Calculated properties

DFT-r2SCAN gives Ti8CN7 (Cmmm, No. 65) (biaxial ε_∥ = +2%, (001) plane) a calculated E_g of 0.0 eV.
HSE06@PBE predicts that LaLuO3 (lanthanum lutetium oxide) (R-3c, No. 167) has a calculated E_g of 6.3 eV. Experiment gives LaLuO3 (Pnma) an optical gap of 5.6 eV (at an unstated temperature, on a single crystal).
DFT-PBE gives the Cd-Pd-Al compound CdPdAl2 (Fm-3m, No. 225) a calculated E_g of 0.0 eV.
DFT-r2SCAN gives BiVC2 (bismuth vanadium carbide) (P63mc, No. 186) (remark: doubtful: the gap is so narrow that the bands may be crossed or inverted) a calculated E_g of 0.0 eV.
DFT-HSE06 predicts that Mn2SSe (C222, No. 21) has a calculated E_g of 3.0 eV.
optB86b-vdW gives the Co-Ir-Al compound CoIrAl2 (P4/mmm, No. 123) a calculated E_g of 0.0 eV.
revPBE gives SnSiO4 (Cmmm, No. 65) a calculated E_g of 2.2 eV.
GW (G0W0 from PBE) gives cubic SrTiO3 (Pm-3m) (started as Pmmm) a calculated E_g of 3.4 eV. As measured, it has a band gap of 3.2 eV (298 K).
PBE0 gives HfSiO4 (P21/c, No. 14) a calculated E_g of 5.5 eV. Experimentally, HfSiO4 (amorphous) has a band gap of 6.0 eV.
HSE06@PBE predicts that SnSi3O8 (C2/m) has a calculated E_g of 5.0 eV.
TPSS gives the Co-Pt-Cu compound Co3Pt2Cu3 (P-4m2, No. 115) (+2.25% [001] uniaxial strain) a calculated E_g of 0.0 eV.
PBE0@PBE predicts that zinc-blende AgCl has a calculated E_g of 3.5 eV. Experiment gives AgCl (rock salt, Fm-3m) a band gap of 3.25 eV (indirect).
rSCAN predicts that LaCoO3 (lanthanum cobalt oxide) (Imma, No. 74) (FM spin arrangement) has a calculated E_g of 0.0 eV. In experiments on LaCoO3 (R-3c), the band gap is 0.3 eV (at an unstated temperature, by optical conductivity).
DFT-PBE predicts that Pb2ScAsO6 (Fm-3m, No. 225) (remark: doubtful) has a calculated E_g of 2.5 eV.
DFT-r2SCAN predicts that HfTi2Si3 (hafnium titanium silicide) (Cmmm, No. 65) (12 GPa) has a calculated E_g of 0.0 eV.
PW91 gives a 2D form of PbSc2Te4 (lead scandium telluride) a calculated E_g of 0.9 eV.